First-principles data

Crystal & Space group & System & Functional & Remark & Result & experimental value \\
\hline
beta-CrPO$_{4}$ & - & (001)-plane biaxial strain: +1.5% & PBEsol & not the ground state & hole effective mass m$_{h}$* harmonically averaged over directions 2.122 m_e; largest local magnetic moment (spin contribution) 2.797 Bohr magnetons; ΔE vs. the undeformed cell 3.873 meV/atom; average in-plane stress (tensile positive) 4.360 GPa & unstrained CrPO4 (β, CrVO4 type, Cmcm): ordered moment 2.5 μB (for Cr, neutron diffraction) \\
hexagonal NbCrSi & #189 & - & r²SCAN & - & density of states within about 0.2 eV of the Fermi energy 0.476 states/eV per atom & - \\
MgInAlO4 & R3m & - & PBEsol & - & CBM effective mass 0.30 m_e & - \\
tetragonal InAl$_{2}$PAs$_{2}$ & #119 & 2 GPa & TPSS & - & cell volume per atom 23.4 Å³/atom & - \\
Li2H6SeSO10 & P1 & +1.6% biaxial strain in the (010) plane & MACE-MPA-0 (machine-learned potential) & - & ΔE vs. the undeformed cell 0.816 meV/atom; average in-plane stress (tensile positive) 0.725 GPa & - \\
hexagonal IrCo$_{2}$Ni & #187 & at the lattice parameters of FeCo$_{2}$Ni & PBEsol & - & free-carrier plasma energy in the c direction 5.097 eV; orientation-averaged ρλ product 5.284 10⁻¹⁶ Ω m²; basal-plane resistivity scaling figure of merit (ρ$_{0λ}$) 4.843 10⁻¹⁶ Ω m²; ρλ along the c-axis 6.460 10⁻¹⁶ Ω m² & - \\
monoclinic HfZr$_{2}$SiO$_{8}$ & #12 & ε_[100] = -3%, uniaxial & GW (G0W0 from PBE) & - & calculated smallest direct gap 4.295 eV & - \\
tetragonal CrNbF$_{6}$ & #139 & (001)-plane biaxial strain: +3% & r²SCAN & - & cell volume per atom 17.9 Å³/atom & unstrained CrNbF6 (I4/mmm): volume 16.22 Å³/atom (293 K, diffraction) \\
monoclinic MgInGaSnN$_{4}$ & #6 & - & PBEsol & - & ΔH$_{f}$ -0.32 eV atom⁻¹ & - \\
CsCl-type RuSi & #221 & - & MACE-MPA-0 (machine-learned potential) & - & longitudinal sound speed in the polycrystalline material 7.414 km/s; shear sound speed (polycrystalline) 3.744 km/s; Debye temperature Θ$_{D}$ from the average sound velocity 536.8 K & - \\
OsSnSe & Pmn21 & - & PBE & - & calculated smallest direct gap 0.850 eV & - \\
Pt$_{3}$Se$_{4}$S$_{2}$ & - & isolated sheet & PBE & - & cell length a 6.379 Å; b-axis lattice constant 11.06 Å; average nearest-neighbor distance 2.460 Å; thickness t measured between outermost atomic centres 2.671 Å & - \\
orthorhombic HfVRe & #74 & applied [001]–[100] shear of +4.5% & PET-MAD-S 1.6 (machine-learned potential) & - & ΔE vs. the undeformed cell 6.556 meV/atom; shear stress 2.899 GPa & - \\
orthorhombic Li$_{7}$Pb$_{2}$ & #65 & ε_[100] = +0.75%, uniaxial & r²SCAN & - & density of states within about 0.4 eV of the Fermi energy 0.175 states/eV per atom & - \\
hexagonal CrNbC$_{2}$ & #187 & - & PBE & - & lowest optical phonon frequency at Γ (imaginary shown as negative) 215.3 cm⁻¹ & - \\
cubic MgLi & #221 & at the lattice parameters of MgAg & optB88-vdW & - & density of states within about 0.2 eV of the Fermi energy 0.397 states/eV per atom; Fermi velocity averaged over the Fermi surface 9.338 10⁵ m/s; VRH shear modulus G 21.64 GPa; shear sound speed (polycrystalline) 3.910 km/s; Debye temperature Θ$_{D}$ from the average sound velocity 490.0 K & - \\
tetragonal ScCoTe & #131 & - & SevenNet-l3i5 (machine-learned potential) & - & energy relative to the F$\bar{4}$3m ordering 352.0 meV/atom & - \\
ZnGeO2 & P4mm & - & rev-vdW-DF2 & - & cell volume per atom 14.2 Å³/atom & - \\
cubic Mn$_{4}$Rh$_{2}$C & #227 & - & PBE & - & largest local magnetic moment (spin contribution) 2.950 Bohr magnetons & - \\
ordered Al$_{0.125}$In$_{0.125}$Ga$_{0.75}$P$_{0.25}$As$_{0.75}$ & Cm, #8 & [100], [010] shear strain component = +0.75% & LDA & - & average nearest-neighbor distance 2.401 Å; distance from aluminum to the closest atom in its first coordination shell 2.389 Å; maximum distance from Al to its first-shell neighbors 2.451 Å & - \\
orthorhombic Ba$_{3}$Ti$_{2}$PbO$_{9}$ & #38 & - & PBE & - & cell length a 4.136 Å; b-axis lattice constant 17.52 Å; cell length c 5.855 Å; ρ 6.720 g/cc; average nearest-neighbor distance 2.137 Å; distance from lead to the closest atom in its first coordination shell 2.075 Å & - \\
trigonal Cd$_{3}$SeTe$_{2}$ & #164 & - & PBEsol & - & density of states within about 0.2 eV of the Fermi energy 0.368 states/eV per atom & - \\
rhombohedral Cd$_{2}$AsI & #160 & - & optB88-vdW & - & cell volume per atom 33.1 Å³/atom & - \\
HfW3Mo2N6 & P-3m1 & +1% biaxial strain in the (0001) plane & MACE-MPA-0 (machine-learned potential) & - & ΔE vs. the undeformed cell 4.473 meV/atom; average in-plane stress (tensile positive) 6.678 GPa & - \\